Computed values

| formula | space group | system | measured | method | remark | result |
|---|---|---|---|---|---|---|
| Zn9CaSr2(100) surface | #12 | 13.5 Å film | - | r2SCAN meta-GGA | - | work function 2.84 eV |
| ordered In0.8Ga0.2As(100) surface | #119 | 8.5 Å film | - | DFT (PBEsol) | - | ionization potential 4.89 eV |
| CrPdAs | Pnma | (001) surface, 7.5 Å film | - | DFT (PBEsol) | - | surface energy per unit area 1.38 J m-2 |
| BiSrO2Br(010) surface | #11 | 6.4 Å film | - | HSE06 hybrid DFT | doubtful: the cell's symmetry or starting geometry may have kept it from a lower structure | surface energy per unit area 0.47 J m-2 |
| MgCdSSe | Pm | (010) surface, 6.2 Å film | - | r2SCAN meta-GGA | - | electron affinity 3.51 eV |
| Au2Ni(110) surface | #139 | 4.0 Å film | - | PBEsol+SOC | - | mean density of states in a window of roughly ±0.2 eV centred on EF 1.440 states/eV per atom; largest local magnetic moment (spin contribution) 0.471 μ_B; maximum magnitude of the site-projected orbital moment 0.091 μ_B |
| Pd5Se8 | #119 | neutral palladium-on-selenium antisite (3-fold site), 26-atom cell | - | HSE06 hybrid DFT | - | mean density of states in a window of roughly ±0.4 eV centred on EF 0.298 states/eV per atom |
| AuYSrSe3(010) surface | #11 | 10.2 Å film | - | HSE06 hybrid DFT | - | nearest-neighbor distance averaged over all atoms 2.694 Å; film thickness (nucleus to nucleus) 10.90 Å; separation of the closest pair of atoms 2.464 Å |
| Cs2Ga2As2O | C2/m | - | - | HISS+SOC | - | calculated Eg (direct) 1.930 eV |
| Ga2BP3 | #156 | - | - | r2SCAN meta-GGA | - | length of lattice vector a 3.648 Å; lattice parameter c 9.034 Å |
| rhombohedral Bi2Se3 | - | - | band gap = 0.35 eV (rhombohedral alpha) | mBJ | - | calculated largest energy gap near the Fermi level 0.847 eV; calculated occupied-unoccupied gap 0.847 eV |
| Y5Ge3 | Fmmm | - | - | HSE06 hybrid DFT | - | mean density of states in a window of roughly ±0.4 eV centred on EF 0.707 states/eV per atom |